{"formula": "GaAlO3", "sg": "P21/m", "xc": "HSE", "calculated energy gap [eV]": 5.30, "experimental value": "GaAlO3 (alloy, R-3c): band gap = 6.45 eV (film, XPS energy-loss onset)"}
{"formula": "ZrS2", "sg": "P63mc", "case": "-3% biaxial strain in the (0001) plane", "xc": "RS-DDH", "calculated minimum direct band gap [eV]": 2.281}